With vdW-DF-cx, we obtain for cubic WN (space group #216) (remark: doubtful) a Fermi-surface average of vF of 4.638 10⁵ m/s.
With DFT (r2SCAN), we obtain for tetragonal HfGeZrTiO8 (space group #82) ((001) biaxial strain, ε∥ = +2.4%, ε⊥ = 0) an orientationally averaged effective hole mass (harmonic average) of 2.459 m_e, a total energy per atom referenced to zero strain of 19.93 meV atom⁻¹ and a mean biaxial stress (tension positive) of 12.80 GPa.
Calculations on a sheet of WMo3O12 (+0.5% uniaxial strain in its plane, at right angles to a shortest lattice vector) with HSEsol yield a calculated minimum vertical band gap of 1.911 eV.
Calculations on rhombohedral BAlAsSb (space group #160) with PET-OMat-S (machine-learned potential) yield an arithmetic mean of the Voigt and Reuss shear moduli of 51.41 GPa, an E_Hill of 125.9 GPa, a stiffness matrix element C11 of 146.8 GPa, a stiffness matrix element C12 of 40.03 GPa, a stiffness matrix element C13 of 33.05 GPa and a stiffness matrix element C33 of 180.5 GPa.
Calculations on hexagonal Sc2AlSb3 (space group #187) with PBE+rVV10L yield a calculated energy band gap of 0.0 eV.
Calculations on cubic HgFeAl4Se8 (space group #216) with MACE-MPA-0 (machine-learned potential) (remark: without LO-TO splitting) yield a top zone-centre optical mode of 327 1/cm.
Calculations on monoclinic NaCrTeS4 (space group #10) with PET-OMat-S (machine-learned potential) yield a volume per atom of 24 Å3/atom.
With DFT-PBE, we obtain for orthorhombic MnCo7 (space group #35) (+3% [100] uniaxial strain, lateral dimensions fixed) a density of states within about 0.2 eV of the Fermi energy of 1.182 states/eV per atom, a spin polarisation near the Fermi level of -45.60 %, a largest on-site spin moment of 2.879 μ_B, a total energy per atom referenced to zero strain of 8.577 meV atom⁻¹ and a stress along the uniaxial loading direction (positive for tension) of 7.717 GPa.
With GW (G0W0 from PBE), we obtain for trigonal In4TeSe2S (space group #156) a calculated energy band gap of 0.7 eV.
Calculations on α-PbF2 (space group #62) (biaxial ε∥ = +1%, (010) plane) with HSE06@PBE yield a calculated minimum vertical band gap of 5.788 eV. In experiments on unstrained PbF2 (cubic, Fm-3m), the band gap is 5.0 eV.
Calculations on trigonal CaSnPbCl6 (space group #149) with revTPSS yield an average electron effective mass of 0.64 m_e.
Calculations on a sheet of GeSb2STe3 (-1.6% uniaxial strain along the shortest lattice vector) with hybrid DFT (HSE06) yield a calculated minimum vertical band gap of 0.723 eV.
With DFT-PBE, we obtain for WTi3Si2Ge2 (space group Pmm2) a volume per atom of 16 Å3/atom.
Calculations on Sc2O3 (space group Pna21) with hybrid DFT (HSE06) yield a calculated minimum vertical band gap of 6.039 eV. Experiment gives Sc2O3 (Ia-3) a band gap of 6.0 eV (approximate).
With Stillinger-Weber (force field), we obtain for orthorhombic ordered CdSe0.2Te0.8 (space group #44) a volume per atom of 33 Å3/atom.
With LAK, we obtain for α-Bi2Se3 (remark: doubtful: it includes the strain energy of another functional's geometry) a ΔEf of -0.3 eV atom⁻¹. In the lab, it shows a formation enthalpy of -33.45 kcal/mol (298 K, thermochemical measurement).
With PET-OMAD-S (machine-learned potential), we obtain for CuAu-ordered GaAs0.5Sb0.5 a volume per atom of 26 Å3/atom.
With HSE06@PBE, we obtain for a sheet of MoSe2 a calculated energy band gap of 2.0 eV.
Calculations on hexagonal ScZn2Se3F (space group #187) with PET-MAD-S 1.6 (machine-learned potential) yield a stiffness matrix element C44 of 8.25 GPa and a Poisson's ratio (Hill) of 0.393.
Calculations on cubic PtFe (space group #221) with EAM (force field) (remark: not the ground state) yield a bulk modulus K of 246 GPa. In the lab, PtFe (L1_0 tetragonal, P4/mmm) shows a bulk modulus of 231 GPa (300 K, high-pressure synchrotron powder XRD).
Calculations on tetragonal ordered Hf0.25Zr0.75N (space group #123) (biaxial ε∥ = +2.4%, (001) plane) with DFT-PBEsol yield a total density of states (TDOS) at EF of 0.325 states/eV per atom.
Calculations on tetragonal KLiTe (space group #129) (biaxial ε∥ = +1.5%, (001) plane) with WC yield a calculated energy band gap of 2.5 eV.
Calculations on rhombohedral BiNiO3 (space group #161) with MACE-MPA-0 (machine-learned potential) (remark: doubtful: it relaxed to a cell whose proportions differ from the given one's by over 8%) yield a stiffness matrix element C44 of 70.46 GPa.
Calculations on tetragonal WVGeSi3 (space group #99) with SevenNet-l3i5 (machine-learned potential) yield a bulk modulus K of 209 GPa.
Calculations on HfVS4 (space group Cmmm) with WC yield a density of states within about 0.2 eV of the Fermi energy of 0.605 states/eV per atom, a spin polarisation near the Fermi level of 88.02 % and a largest on-site spin moment of 1.102 μ_B.
With DFT (r2SCAN), we obtain for tetragonal Li2TiWO6 (space group #123) (remark: doubtful) an average electron effective mass of 0.29 m_e.
With PBE+D3(BJ), we obtain for ZrSnS2Se2 (space group P-3m1) an orientationally averaged effective hole mass (harmonic average) of 0.543 m_e.
Calculations on CoP4 (space group Immm) (at 12 GPa) with SevenNet-l3i5 (machine-learned potential) (remark: doubtful: it relaxed to a cell whose proportions differ from the given one's by over 8%) yield a volume per atom of 12 Å3/atom.
Calculations on a sheet of HfZr2S6 (εyy = +3%, other strain components zero, y in-plane and ⊥ shortest lattice vector) with HSE06@PBE yield a calculated energy band gap of 2.2 eV.
Calculations on orthorhombic CsFeS2 (space group #71) (uniaxial strain ε = +1.5% along [010]) with DFT (r2SCAN) yield an a-axis lattice constant of 5.459 Å, a unit cell dimension b of 7.307 Å, a c-axis lattice parameter of 12.01 Å, a crystal density of 3.505 g cm⁻³, a mean nearest-neighbour (NN) spacing of 2.549 Å and a shortest bond length from S to its first coordination sphere of 2.229 Å. Measurements on CsFeS2 (Immm) find a = 5.42, b = 7.13, c = 11.92 Å (diffraction, on the paper's own axes). Measurements on unstrained CsFeS2 (Immm) find a density of 3.64 g/cm³ (X-ray density, X-ray diffraction).
With PET-MAD-S 1.6 (machine-learned potential), we obtain for trigonal Ga2InAsSb2 (space group #156) a ΔEf of -0.2 eV atom⁻¹.
With DFT-PBE, we obtain for rhombohedral GaAl6As6Sb (space group #160) (biaxial ε∥ = -1.5%, (0001) plane) a calculated minimum vertical band gap of 0.162 eV.